Computed values

PtCuAl4 [I422], (100) facet, film thickness 6.1 Å
functional: DFT-PBE
electronic density of states near the Fermi level (within about 0.2 eV): 0.451 states/eV per atom

Pd2TeSeS2, sheet
functional: DFT-PBE
formation energy per atom: -0.25 eV/atom

Cu4IBr3 [P-43m]
functional: DFT-PBEsol
remark: doubtful: differences from other cells or methods may come from unequal k-meshes, smearings or other settings
total (electronic + ionic) dielectric constant: 10.1

ZrWS3Se [P3m1], rhenium atom occupying a tungsten lattice site, 1 out of 4
functional: DFT (r2SCAN)
remark: doubtful: it includes the strain energy of another functional's geometry
substitution energy E_sub: 1.37 eV

arsenic selenide, neutral vacancy on the arsenic sublattice (6-fold site) in a sheet, Se-rich case, periodic cell with 30 atoms
functional: DFT (r2SCAN)
remark: doubtful: it includes the strain energy of another functional's geometry
E_form: 1.95 eV

manganese(II) sulfide [R-3m]
functional: DFT (r2SCAN)
max. atomic spin moment m_s: 4.304 μB
expt.: MnS (α, Fm-3m): ordered moment = 5 μB (for Mn, low temperature, neutron diffraction)

ZrS [P63/mmc]
functional: DFT-PBEsol
V/N: 17.1 Å^3/atom
expt.: ZrS (P4/nmm): volume = 19.88 Å³/atom (diffraction)

Fe4Co [I4/mmm], (001) facet, film thickness 7.1 Å
functional: r²SCAN+rVV10
magnetization M: 2.75 μB/atom